Calculated properties

We ran SevenNet-0 (machine-learned potential) on B2 TiRh in Pm-3m and found that its volume is 15.1 Å³ per atom. When TiRh (P4/mmm) is measured, the volume is 14.95 Å³/atom (diffraction).
We ran PBE+D3(BJ) on WSSe in P-6m2, No. 187 and found that its volume is 18.6 Å³ per atom.